La₅NO₂S₄ (C2/m); r²SCAN; lattice constant a: 15.77 Å; lattice constant b: 4.093 Å; lattice constant c: 16.77 Å; density: 5.430 g/cm³; mean distance to the nearest neighbour: 2.573 Å; β of the conventional cell: 101.0 °; vs observed: a = 15.711, b = 4.097, c = 16.81 Å (single crystal, single-crystal X-ray diffraction, on the paper's own axes)
Y₃Sc₄N₇ (Immm), V(N)⁰ (site 2 of 4), relative to the pure elements, supercell of 28 atoms; PET-OMat-S (machine-learned potential); formation energy: 3.3 eV